{"formula": "Rh5Ir3", "sg": "Pmm2", "xc": "r2SCAN", "ε_1 at 633 nm": -34, "ε″(633 nm)": 38}
{"formula": "MgCrF5", "sg": "P212121", "xc": "r²SCAN+U", "net spin moment [Bohr magnetons per atom]": 0.43}
{"formula": "Sr2Pt4ZnAs3", "sg": "P-4m2", "xc": "r2SCAN", "ΔE_f [eV/atom]": -0.84}
{"formula": "Cu3Si", "sg": "P63/mmc", "xc": "r2SCAN", "ε_1 at 633 nm": 0.30, "ε″(633 nm)": 8.1}
{"formula": "MgCr2O4", "sg": "Cmcm", "xc": "r2SCAN", "Weiss constant θ [K]": -341, "experiment": "MgCr2O4 (Fd-3m): Curie-Weiss temperature = -400 K"}
{"formula": "V3O6(AsO4)", "sg": "P-4m2", "xc": "r²SCAN+rVV10", "linear pressure coefficient of E_g [meV/GPa]": -19.4, "calculated bandgap volume deformation potential α_V [eV]": 0.91, "calculated dE_g^dir/d ln V [eV]": 0.91, "B [GPa]": 46.7}
{"formula": "Sr2Ir4SnGe3", "sg": "P-4m2", "xc": "r2SCAN", "electronic density of states N(E_F) with SO coupling [per eV per atom]": 0.43}
{"formula": "Ag3VCl7", "sg": "Cm", "xc": "r²SCAN+U+rVV10", "effective density of states in the valence band at 300 K [cm⁻³]": 3.8e+20, "separation of the two highest valence bands in the VBM spin channel [eV]": 0.01, "energy separation between the spin-up and spin-down valence-band maxima [eV]": 0.04}
{"formula": "K2Na3GaBr6", "sg": "C2/m", "xc": "r²SCAN+rVV10 shifted to the HSE06 gap", "lowest photon energy with direct absorption coefficient α_dir ≥ 1 μm⁻¹ [eV]": 4.29, "calculated absorption edge offset above E_g [eV]": 0.07, "lowest photon energy with direct absorption coefficient α_dir ≥ 10 μm⁻¹ [eV]": 4.66, "direct contribution to the absorption coefficient at 589 nm [per μm]": 0.00, "ideal solar cell efficiency for a 0.5 μm thick absorber with direct absorption only [%]": 0.0}
{"formula": "C12H22O4", "sg": "P-1", "xc": "r²SCAN+rVV10", "mean Bader basin volume V_Bader of C [Å3]": 7.5, "mean Bader basin volume V_Bader of H [Å3]": 6.5, "mean Bader basin volume V_Bader of O [Å3]": 13.0}
{"formula": "C14H20FNOS", "sg": "P21", "xc": "r²SCAN+rVV10", "calculated smallest direct gap [eV]": 3.81}
{"formula": "Ni3InSnSe2", "sg": "R-3m", "xc": "r2SCAN", "ω_p [eV]": 3.77, "√⟨v_F²⟩ [×10⁵ m/s]": 4.45, "product of resistivity and mean free path [×10⁻¹⁶ Ω m²]": 16.4, "smallest principal plasma frequency [eV]": 2.62, "maximum Drude plasma frequency [eV]": 4.22, "resistivity–mean free path product along the best axis [×10⁻¹⁶ Ω m²]": 13.2}
{"formula": "SrVMoO6", "sg": "P1", "xc": "r²SCAN+U", "stiffness coefficient c11 [GPa]": 203, "stiffness coefficient c12 [GPa]": 99.9, "stiffness coefficient c13 [GPa]": 56.9, "stiffness coefficient c22 [GPa]": 196, "stiffness coefficient c23 [GPa]": 57.0, "stiffness coefficient c33 [GPa]": 104}
{"formula": "PtSnSi", "sg": "R-3m", "xc": "r2SCAN", "stiffness coefficient c11 [GPa]": 119, "stiffness coefficient c12 [GPa]": 73.9, "stiffness coefficient c13 [GPa]": 69.4, "stiffness coefficient c33 [GPa]": 124, "stiffness coefficient c44 [GPa]": 36.6, "stiffness coefficient c14 [GPa]": 12.3}
{"formula": "TiPd3Zn", "sg": "C2/c", "xc": "r2SCAN", "mean Bader basin volume V_Bader of Ti [Å3]": 9.6, "mean Bader basin volume V_Bader of Pd [Å3]": 17.2, "mean Bader basin volume V_Bader of Zn [Å3]": 12.0}
{"formula": "Y3Sb2Se", "sg": "P-3m1", "xc": "r²SCAN+rVV10", "V_zz at the Sb nucleus [×10²¹ V/m²]": 1.49, "η of the EFG at Sb": 0.00, "magnitude of e²qQ/h at the Sb site [MHz]": 19.5, "maximum antimony nuclear quadrupole resonance (NQR) frequency [MHz]": 5.85, "V_zz at the Se nucleus [×10²¹ V/m²]": -4.28, "η of the EFG at Se": 0.00}
{"formula": "Ba3Hf2O5S2", "sg": "I4/mmm", "xc": "r2SCAN", "Pugh's ratio B/G": 1.56, "P-wave velocity V_P [km/s]": 5.12, "transverse sound velocity [km/s]": 3.01, "average sound velocity [km/s]": 3.33, "T_Debye [K]": 376, "κ_L,min [W/m·K]": 0.89}
{"formula": "ZnSbN", "sg": "Cm", "xc": "r²SCAN+rVV10", "zinc 3d occupation number per atom": 10, "occupied Zn 3d band centre relative to E_F [eV]": -7.60, "antimony 5s occupation number per atom": 1.9, "occupied Sb 5s band centre relative to E_F [eV]": -8.89, "antimony 5p occupation number per atom": 3.8, "occupied Sb 5p band centre relative to E_F [eV]": -2.50}
{"formula": "C14H8O3", "sg": "C2/c", "xc": "r²SCAN+rVV10", "ΔE_f [eV/atom]": -0.22}
{"formula": "CsNa(SH)2", "sg": "I4/m", "xc": "r²SCAN + spin-orbit coupling", "valence-band spin splitting [meV]": 0.00, "valence-band spin-splitting constant [eV Å]": 0.00, "conduction-band spin splitting Δ_c [meV]": 0.00, "conduction band spin splitting parameter α_c [eV Å]": 0.00}
{"formula": "Tl2InUTe4", "sg": "P2/m", "xc": "r²SCAN+rVV10", "uranium 6d occupation number per atom": 2.2, "uranium 5f occupation number per atom": 3.1, "occupied U 5f band centre relative to E_F [eV]": -0.57, "tellurium 5s occupation number per atom": 1.7, "occupied Te 5s band centre relative to E_F [eV]": -11.12, "tellurium 5p occupation number per atom": 4.3}
{"formula": "BaGa2Sb2", "sg": "R-3m", "xc": "HSE06", "calculated E_g (with SOC) [eV]": 0.00, "experiment": "BaGa2Sb2 (orthorhombic, Pnma): band gap = 0.35 eV (approximate)"}
{"formula": "half-Heusler YPdSb", "sg": "F-43m", "case": "121Sb Mössbauer spectrum", "xc": "r2SCAN", "Sb IS vs. InSb [mm/s]": 1.78, "Sb Mössbauer quadrupole coupling constant e²qQ [mm/s]": 0.00}
{"formula": "MgZr2In5", "sg": "Pbam", "xc": "r2SCAN", "average Mg Bader charge [e]": 1.49, "average Zr Bader charge [e]": 1.02, "average In Bader charge [e]": -0.71}
{"formula": "SnB2O3F2", "sg": "P31m", "xc": "HSE06", "calculated smallest direct gap [eV]": 5.96, "calculated E_g (with SOC) [eV]": 5.71, "calculated smallest direct gap including spin–orbit coupling (SOC) [eV]": 5.91, "experiment": "band gap = 5.1 eV (powder, UV-vis reflectance)"}
{"formula": "YIr2PdB", "sg": "P4/mmm", "xc": "r2SCAN", "electronic DOS at the Fermi energy [per eV per atom]": 0.15}
{"formula": "AuHf4N3", "sg": "P63/mmc", "xc": "r2SCAN", "ε_2 at 3 eV excluding the intraband (Drude) term": 5.7, "ε_2 at 5 eV excluding the intraband (Drude) term": 4.6}
{"formula": "Mg3Co3Si8", "sg": "F-43m", "xc": "r2SCAN", "reflectance at 450 nm [%]": 51, "reflectance at 550 nm [%]": 49, "reflectance at 633 nm [%]": 50, "reflectance at 650 nm [%]": 51}
{"formula": "CsCuThSe3", "sg": "Cmcm", "xc": "r²SCAN+rVV10", "cesium 5p occupation number per atom": 6.0, "centre of gravity of the occupied Cs 5p states with respect to the top of the valence band [eV]": -8.18, "copper 3d occupation number per atom": 9.8, "centre of gravity of the occupied Cu 3d states with respect to the top of the valence band [eV]": -1.53, "thorium 6d occupation number per atom": 2.4, "thorium 5f occupation number per atom": 0.7}
{"formula": "C22H38O6", "sg": "P1", "xc": "r²SCAN+rVV10", "m_n* at 7° to the bc-plane normal [m_0]": 2.0, "conduction-band effective mass at 4° to the b direction [m_0]": 11}
{"formula": "V3Mn2Fe", "sg": "P4/mmm", "xc": "r2SCAN", "mean Bader basin volume V_Bader of V [Å3]": 11.5, "mean Bader basin volume V_Bader of Mn [Å3]": 14.9, "mean Bader basin volume V_Bader of Fe [Å3]": 15.2}
{"formula": "Cu3Al2", "sg": "R-3m", "xc": "r2SCAN", "colour parameter L*": 83, "color coordinate a*": 0.00, "b*": -1, "CIELAB chroma C*": 1}